Simulation summary

Task: estimate the PBE0@PBE result for Sb substituting for Si in alpha-cristobalite SiO2 in P41212 (1 in 8).
Answer: calculated widest gap near the Fermi level 3.225 eV, calculated gap between filled and empty levels 2.658 eV, net spin moment of the cell 1 μB and largest spin moment on one atom 0.192 μB
In experiments on undoped SiO2 (phase not stated), the band gap is 9.0 eV (indirect).

Q: What does HSE06 give for a neutral Al vacancy (site 3 of 5) in Al5PAs4 in P1 (30-atom cell)?
A: The calculated widest gap near the Fermi level is 1.296 eV, the calculated gap between filled and empty levels is 0.249 eV, the net spin moment of the cell is 3 μB and the largest spin moment on one atom is 0.317 μB.

Q: What does PBEsol give for a neutral O interstitial in HfTiO4 in Pmc21 (24-atom cell)?
A: The calculated widest gap near the Fermi level is 2.815 eV and the calculated gap between filled and empty levels is 2.815 eV.
Experimentally, HfTiO4 (orthorhombic, Pbcn) has an optical gap of 3.42 eV (nanostructure, nanocrystalline sputtered film, allowed indirect transition, optical transmission).

Task: estimate the PBEsol result for a gallium-for-germanium substitution (Ga$_{Ge}$) (next to 1 Ge and 3 Si) in monoclinic ordered Ge$_{0.4}$Si$_{0.6}$ in C2/m (substituted fraction x = 1/12).
Answer: calculated widest gap near the Fermi level 0.306 eV and calculated gap between filled and empty levels 0.000 eV

Task: estimate the PBE0 result for scheelite-type lead tungsten oxide in I4$_1$/a.
Answer: calculated widest gap near the Fermi level 5.049 eV and calculated gap between filled and empty levels 5.049 eV
Experimentally, it has an optical gap of 4.2 eV (room-temperature reflectance maximum).

Q: What does r²SCAN give for a neutral zinc vacancy (V$_{Zn}$) (site 3 of 5) in trigonal CdS$_3$Se$_3$Zn$_5$ in P3m1 (36 atoms per supercell) (remark: doubtful: the moment doesn't fit the electron count, so bands are partly filled on this k-mesh)?
A: The calculated widest gap near the Fermi level is 1.587 eV and the calculated gap between filled and empty levels is 0.000 eV.

Task: estimate the HSE03 result for Mg2GaAl3O8 in R-3m.
Answer: calculated widest gap near the Fermi level 6.116 eV and calculated gap between filled and empty levels 6.116 eV